Calculated properties

Q: What does r2SCAN give for Ni2Co3Y (space group Cmmm, orthorhombic)?
A: The magnetization M is 0.92 Bohr magnetons per atom.

Q: What does perturbation theory (r²SCAN) give for arsenopyrite-type FeAsTe?
A: The high-frequency dielectric constant ε∞ used in the AMSET calculation is 21.1.

Q: What does r²SCANh give for gallium(III) telluride (space group Cc, monoclinic)?
A: The cell volume per atom is 32.0 Å³/atom.

Task: estimate the r²SCAN, from the Fermi surface result for Ti2ZrSb (space group P42/mmc, tetragonal).
Answer: average Drude plasma frequency 3.11 eV

Q: What does G0W0@r²SCAN give for zinc-blende magnesium sulfide?
A: The minimum vertical band gap from one-shot GW with spin-orbit coupling is 5.55 eV and the theoretical Eg,dir − Eg (G0W0+SOC) is 0.00 eV.

Q: What does HSE06 give for scheelite-type barium molybdate (space group I41/a, tetragonal)?
A: The theoretical energy band gap is 5.58 eV.
When it is measured, the optical gap is 4.3 eV (scheelite, powder, solid-state synthesis at 900 C, crystallite size 154 nm, UV-Vis absorption).

Q: What does rev-vdW-DF2 give for 1T-titanium diselenide?
A: The cell volume per atom is 21.4 Å³/atom.
Experimentally, TiSe2 (P-3m1) has a volume of 21.80 Å³/atom (diffraction).

Q: What does Boltzmann equation in r²SCAN give for ScInB2O6 (space group R-3, rhombohedral)?
A: The fraction of the phonon thermal conductivity carried by interband tunneling at 300 K (r2SCAN BTE) is 2.07 %, the highest-to-lowest directional ratio of lattice thermal conductivity κl at 300 K obtained by solving the BTE with r2SCAN force constants is 1.16, the lattice thermal conductivity along the least conductive direction at 300 K (r2SCAN) is 12.7 W/m-K, the mean relative phonon linewidth at 300 K (BTE, r2SCAN) is 1.10 % and the Tr(κL)/3 at 300 K from DFT (r2SCAN) and the Boltzmann transport equation is 14.02 W/m-K.

Q: What does Boltzmann transport at a constant relaxation time (r²SCAN's bands fitted to HSE06's, with spin-orbit coupling) give for AlCuTeS (space group Cc, monoclinic) (temperature: 600, bands: hse06, doping: 19)?
A: The thermoelectric power from the band structure alone for 10¹⁹ holes/cm³ at 600 K is 395 uV/K, the hole conductivity effective mass at 600 K and a carrier concentration of 10¹⁹ cm⁻³ is 0.86 mₑ, the Nv*K* (p-type, 10¹⁹ cm⁻³, 600 K) is 1.4, the (S²σ)_max for hole doping (CRTA, τ = 10 fs, T = 600 K) is 35.5 μW/(cm K²), the (S²σ)_max for hole doping along the highest-PF axis (CRTA, τ = 10 fs, T = 600 K) is 51.4 μW/(cm K²) and the p-type power factor anisotropy at 600 K (best-axis peak over worst-axis value at the same doping) is 2.3.

Task: estimate the r²SCAN+rVV10 result for Zn4SeS3 (space group Pmm2, orthorhombic).
Answer: E_f -0.93 eV/atom

Task: estimate the r2SCAN result for a (3 1 0)-oriented surface of Cr5B3 (space group I4/mcm, tetragonal) (ISPIN = 1).
Answer: surface energy γ 3.86 J m-2

Q: What does r²SCAN, from the optical spectrum give for full-Heusler MnCo2Ge?
A: The free-carrier plasma frequency ωp is 4.89 eV.